Within DFT-PBE, Al1 Ni12 Pt3 [P4/mmm, #123] is found to have a volume per atom of 12 A^3/atom.
Co2 In1 Sb1 [P-6m2, #187] was studied in SevenNet-0 (machine-learned potential) (remark: doubtful: it relaxed to a cell whose proportions differ from the given one's by over 8%), where its lowest zone-centre optic mode frequency (negative when imaginary) equals 110.5 cm^-1.
Cu3 Mn2 [C2/m, #12] (+1% biaxial strain in the (001) plane) was studied in DFT (LDA), where its N(E) within ~0.2 eV of E_F equals 0.795 states/eV per atom, its spin polarization ratio near the Fermi energy equals -17.82 % and its max. atomic spin moment m_s equals 2.988 Bohr magnetons.
B4As3Sb [Cm] (-3% biaxial strain in the (001) plane, other dimensions held) was studied in DFT-PBEsol (remark: doubtful), where its static dielectric constant ε_0 equals 10.
Mo2 S1 Se7 W2 [P3m1, #156] (-1.6% biaxial strain in the (0001) plane) was studied in PBE+D3(BJ), where its harmonic average of the effective mass of holes over crystal directions equals 1.269 m0, its E_strain equals 7.762 meV/atom and its half-trace of the in-plane stress tensor (compression negative) equals -3.988 GPa.
MnO [R-3m] was studied in PBE+U, where its max. atomic spin moment m_s equals 4.227 Bohr magnetons. In the lab, it shows an ordered moment of 4.61 μB (for Mn, 2 K, neutron powder diffraction).
I3 La1 [P6_3/m, #176] was studied in DFT-PBE, where its volume per atom equals 41 A^3/atom.
Within SevenNet-0 (machine-learned potential), t-HfO2 is found to have a c11 of 348.3 GPa, a c12 of 223.9 GPa, a c13 of 49.13 GPa, a c33 of 217.8 GPa and a c44 of -4.47 GPa.